First-principles data

Within LDA, Li substituting for Ag in Mg3Ag2Ga9 (space group Immm) (25% Li) is found to have a density of states within about 0.4 eV of the Fermi level of 0.289 states/eV per atom. Ga replacing Si (Ga(Si)) (6-fold site) in Ti2MoC2Si (space group P3m1) (1 in 8) was studied in PBEsol (remark: doubtful: the cells may differ in a second way, such as a distortion that only some of them made, so their differences needn't come from the stated change), where its substitution energy equals 0.07 eV. A neutral Ba vacancy (V(Ba)) in Ba2SrZn2Ga2 (space group R-3m) (28-atom cell, from the pure elements) was studied in r2SCAN, where its formation energy equals 1.97 eV. Within PBEsol, the (100) surface of Ti5WZn2 (space group I4/mmm) (6.8 Å film) is found to have a density of states within about 0.2 eV of the Fermi level of 1.413 states/eV per atom. the (10-11) La6Al7 surface (space group R-3m) (14.9 Å film) was studied in HSE06, where its calculated band gap equals 0.00 eV. W3Ir (space group Pm-3n) was studied in HSE06, where its formation energy equals 0.02 eV per atom. Within r2SCAN, Sn replacing Ga (Sn(Ga)) (site 2 of 7) in ordered Ga0.875Al0.125As (space group P3m1) (1 in 21) is found to have a lattice constant a of 4.024 Å, a lattice constant c of 26.38 Å, a mean distance from the doped site to its 4 nearest neighbours of 2.644 Å and a change in volume per atom of 1.565 %. the (010) ZnInNO surface (space group Pmc21) (17.4 Å film) was studied in TM, where its calculated smallest direct gap equals 0.223 eV. Within r2SCAN+SOC, a neutral Ir vacancy (V(Ir)) (next to 10 Ir and 2 Zn) in Ir7Zn (space group Fm-3m) (32-atom cell) is found to have a density of states within about 0.4 eV of the Fermi level of 0.820 states/eV per atom. A neutral C interstitial in V15Rh (space group Pm-3m) (32-atom cell) was studied in SG4, where its density of states within about 0.4 eV of the Fermi level equals 1.247 states/eV per atom. the (001) Ta2PtPd4 surface (space group C2/m) (12.6 Å film) was studied in r2SCAN, where its work function equals 4.64 eV. Within HSE06, the neutral Zn self-interstitial (Zn(i)) in MgLa2Zn3Al4 (space group P-4m2) (30-atom cell, from the pure elements) (remark: doubtful: it includes the strain energy of another functional's geometry) is found to have a formation energy of 1.67 eV. A neutral Ni vacancy (next to 4 Ni, 6 Pt and 2 V) in VPt5Ni6 (space group Immm) (36-atom cell, from the pure elements) was studied in r2SCAN, where its formation energy equals 1.00 eV. Within PET-OMat-S (machine-learned potential), the (001) SrAgCrTe3 surface (space group P21/m) (9.4 Å film) is found to have a surface energy of 0.30 J/m². NaH3O2 (space group Pbca) was studied in HSE06+D3, where its lattice constant a equals 6.122 Å, its lattice constant b equals 11.30 Å, its lattice constant c equals 6.055 Å, its density equals 1.839 g/cm³, its mean distance to the nearest neighbour equals 1.206 Å and its mean spacing of the layers equals 5.652 Å. Measurements on it find a = 6.213 Å (298.15 K, diffraction, on the paper's own axes) and a density of 1710 kg/m³. SrAlNbO5 (space group C2/c) was studied in mBEEF, where its calculated widest gap near the Fermi level equals 3.671 eV and its calculated gap between filled and empty levels equals 3.671 eV. Within r2SCAN, a neutral O vacancy (V(O)) in Ir2HgO6 (space group P-31m) (27-atom cell) (remark: doubtful: two programs disagree under PBEsol) is found to have a net spin moment of the cell of 4.129 μB. Within r2SCAN, La3YCu4S4Te4 (space group P1) is found to have a mean electron effective mass of 0.40 electron masses. An atomically thin sheet of Mn2CoO6 (space group P-31m) (2 layers) was studied in r2SCAN+D3(BJ), where its mean distance to the nearest neighbour equals 1.880 Å, its height between the outermost atoms equals 6.411 Å and its mean spacing of the layers equals 4.517 Å. A neutral Sb vacancy (V(Sb)) (site 2 of 4) in In2AlPSb2 (space group P3m1) (48-atom cell, from the pure elements) was studied in LDA (remark: doubtful: it includes the strain energy of another functional's geometry), where its formation energy equals 2.20 eV. A neutral O interstitial (O(i)) in La3Pd4 (space group R-3) (28-atom cell, Pd-rich) was studied in HSE06 (remark: doubtful: it includes the strain energy of another functional's geometry), where its formation energy equals -3.56 eV. Within r2SCAN, BaCa2ScTi2O9 (space group P-3m1) is found to have a formation energy of -3.25 eV per atom. Cu replacing Pd (Cu(Pd)) in PtPd3Al3Ge (space group R3) (1 in 12) was studied in r2SCAN, where its substitution energy equals 1.59 eV. A neutral H interstitial (H(i)) in Au2Bi3 (space group P63/mmc) (30-atom cell, Au-rich) was studied in HSE06 (remark: doubtful: it includes the strain energy of another functional's geometry), where its formation energy equals 0.91 eV.